DFT results

rhombohedral dibarium nitride in R-3m, 1 GPa by GGA-PBE -> change in volume -4.776 %
CdPbSe2 in P3m1 by GGA-PBEsol (remark: without LO-TO splitting) -> highest zone-center phonon frequency 179 cm-1
monoclinic SiGe in Cm, +1.6% (010) biaxial strain by GFN1-xTB (tight binding) -> energy relative to the unstrained cell 5.447 meV/atom, mean in-plane stress, positive in tension 2.313 GPa
TiSiO4 in C2, +2% biaxial strain in the (001) plane by RPBE (remark: doubtful) -> hole mass (harmonic mean over directions) 1.876 m_e
2H-gallium(III) antimonide, -3% (10-10) biaxial strain by PET-OMAD-S (machine-learned potential) -> lowest optical phonon at the zone centre (negative if imaginary) 33.43 cm⁻¹
rhombohedral Al2AsSb in R3m by r²SCAN -> computed smallest direct gap 0.941 eV
rhombohedral indium gallium zinc oxide in R3m, uniaxial [11-20] strain of +1% by r²SCAN -> mean electron effective mass 0.21 m_e; vs measured: unstrained InGaZnO4 (amorphous): electron mass = 0.34 m_e
orthorhombic iridium platinum silicide IrPtSi2 in Pmn21, uniaxial [010] strain of -2.25% by GGA-PBEsol -> density of states within about 0.2 eV of the Fermi level 0.131 states/eV per atom, energy relative to the unstrained cell 9.309 meV/atom, uniaxial stress, positive in tension -9.346 GPa
rutile niobium(IV) oxide by GGA-PBEsol -> volume 11.6 Å³/atom; vs measured: NbO2 (I41/a): volume = 11.71 Å³/atom (diffraction)
WZ aluminium arsenide by GGA-PBEsol -> lowest optical phonon at the zone centre (negative if imaginary) 67.08 cm⁻¹, mean electronic relative permittivity 9.543; vs measured: AlAs (F-43m): electronic permittivity = 8.16
trigonal intermetallic MnFe2 in P-3m1, ε_biax = +1.5% in the (0001) plane, all other strains zero by GGA-PBE -> mean distance to the nearest neighbour 2.428 Å, shortest distance from Mn to its first shell of neighbours 2.428 Å, longest distance from Mn to its first shell of neighbours 2.487 Å
calcite-type gallium orthoborate in R-3c, +2.4% (0001) biaxial strain by r²SCAN -> volume 8.9 Å³/atom; vs measured: unstrained GaBO3 (R-3c): volume = 8.53 Å³/atom (100 K, diffraction)
α-arsenic by GGA-PBEsol -> volume 20.9 Å³/atom; vs measured: volume = 21.30 Å³/atom (4 K, diffraction)
trigonal mercury zinc telluride HgZnTe2 in P3m1, uniaxial [0001] strain of +1.5% by Stillinger-Weber (force field) (remark: without LO-TO splitting) -> highest zone-center phonon frequency 264 cm-1
trigonal gold strontium tin oxide Au2SrSnO4 in P-3m1, +2.4% (10-10) biaxial strain by LDA -> energy relative to the unstrained cell 8.744 meV/atom, mean in-plane stress, positive in tension 3.495 GPa
orthorhombic monostrontium ruthenate in Cmcm by GGA-PBEsol -> volume 11.8 Å³/atom; vs measured: SrRuO3 (Pnma): volume = 12.08 Å³/atom (diffraction)
orthorhombic cesium gold telluride CsAuTe in Pmma, ε_biax = -3.6% in the (001) plane, all other strains zero by GGA-PBEsol -> energy relative to the unstrained cell 12.21 meV/atom, mean in-plane stress, positive in tension -1.566 GPa
tetragonal zirconium tantalum silicide ZrTaSi2 in P4/mmm by r²SCAN -> bulk modulus 140 GPa
AuHO2, ultrathin sheet by GGA-PBEsol (remark: doubtful) -> electron affinity 5.13 eV
orthorhombic GeSi7 in Pmm2, strained +1.5% in shear between [100] and [010] by GFN1-xTB (tight binding) -> lowest optical phonon at the zone centre (negative if imaginary) 92.35 cm⁻¹
orthorhombic strontium palladium oxide Sr2PdO3 in Immm, +2% uniaxial deformation along [001], cell otherwise fixed by r²SCAN -> energy relative to the unstrained cell 4.314 meV/atom, uniaxial stress, positive in tension 4.660 GPa
cubic aluminium nitride in F-43m, -0.8% (001) biaxial strain by MEAM (force field) -> volume 10.4 Å³/atom; vs measured: unstrained AlN (P63mc): volume = 10.43 Å³/atom (diffraction)
tetragonal intermetallic BaBi2Pb in P4/mmm by BLYP -> volume 38.4 Å³/atom
LaOBiS2, ultrathin sheet by revPBE+D3(BJ) -> computed band gap 0.94 eV
monoclinic yttrium orthoniobate in P2/c, +2% (010) biaxial strain by GGA-PBEsol -> energy relative to the unstrained cell 9.093 meV/atom, mean in-plane stress, positive in tension 6.074 GPa
BC8 elemental silicon by PET-OMAD-S (machine-learned potential) -> bulk modulus 85 GPa; vs measured: bulk modulus = 117 GPa (Si-III (bc8), pressure derivative fixed at 5, compression)
tetragonal platinum indium phosphide Pt5InP in P4/mmm by GGA-PBE -> density 16.48 g/cm³, mean distance to the nearest neighbour 2.562 Å, lattice constant a 3.996 Å, lattice constant c 7.074 Å, mean distance from the P site to its 8 nearest neighbours 2.456 Å; vs measured: a = 3.95, c = 6.981 Å (powder, Rietveld refinement)
orthorhombic AlGaNP in Pmm2, -2% (001) biaxial strain by GGA-PBEsol -> longest distance from Ga to its first shell of neighbours 2.262 Å, strain normal to the (001) plane 2.267 %
SnWO5 in Pm, -1% biaxial strain in the (001) plane by GGA-PBE (remark: doubtful) -> hole mass (harmonic mean over directions) 2.151 m_e
trigonal GaGe2SbTe5 in P3m1 by rVV10 -> lowest optical phonon at the zone centre (negative if imaginary) -52.23 cm⁻¹
NiCrO4 in Cmcm, -0.8% biaxial strain in the (001) plane by LDA -> largest spin moment on one atom 0.976 μB, energy relative to the unstrained cell 1.120 meV/atom, mean in-plane stress, positive in tension -1.866 GPa
HfVSe4, sheet by MS2 -> work function 5.57 eV